{"compound": "bismuth tellurochloride (BiTeCl)", "space_group": "P6_3mc", "method": "PET-OMAD-S+D3(BJ) (machine-learned potential)", "V/N [Å^3/atom]": 30.1}
{"compound": "bismuth diselenide (BiSe2)", "space_group": "Ibam", "method": "HSE06 hybrid DFT", "V/N [Å^3/atom]": 27.8}
{"compound": "Ta4Nb2C3", "space_group": "P31m", "method": "DFT (PBEsol)", "V/N [Å^3/atom]": 13.7}
{"compound": "Ga2Al2P3As", "space_group": "R3m", "method": "PET-OMat-S (machine-learned potential)", "V/N [Å^3/atom]": 21.5}
{"compound": "L21 TiRu2Si", "method": "DFT-LDA", "V/N [Å^3/atom]": 12.8}
{"compound": "V5Ni", "space_group": "Cmmm", "system": "at 6 GPa", "method": "DFT (PBEsol)", "V/N [Å^3/atom]": 12.1}
{"compound": "H4MgCdO4", "space_group": "P1", "method": "DFT (PBEsol)", "V/N [Å^3/atom]": 8.8}
{"compound": "AuAgIn3Sn", "space_group": "Pmm2", "system": "at 4.5 GPa", "method": "HSE06 hybrid DFT", "V/N [Å^3/atom]": 22.9}
{"compound": "Cd2SnS3", "space_group": "P-3m1", "method": "DFT (PBEsol)", "V/N [Å^3/atom]": 21.1}
{"compound": "YInSTe", "space_group": "R3m", "method": "DFT (PBEsol)", "V/N [Å^3/atom]": 28.6}
{"compound": "ZrNH", "space_group": "F-43m", "method": "r2SCAN meta-GGA", "V/N [Å^3/atom]": 10.5}
{"compound": "CsFeF6", "space_group": "R-3m", "method": "r2SCAN meta-GGA", "V/N [Å^3/atom]": 17.2}
{"compound": "NiPdP", "space_group": "P-62m", "method": "HSE06 hybrid DFT", "V/N [Å^3/atom]": 12.7}
{"compound": "yttrium monocarbide (YC)", "space_group": "Cmcm", "method": "HSE03", "V/N [Å^3/atom]": 16.0}
{"compound": "Si", "space_group": "Ia-3", "method": "DFT (PBEsol)", "V/N [Å^3/atom]": 18.0, "experiment": "volume = 18.26 Å³/atom (diffraction)"}
{"compound": "Ga2AlP2N", "space_group": "I-4m2", "method": "r2SCAN meta-GGA", "V/N [Å^3/atom]": 17.0}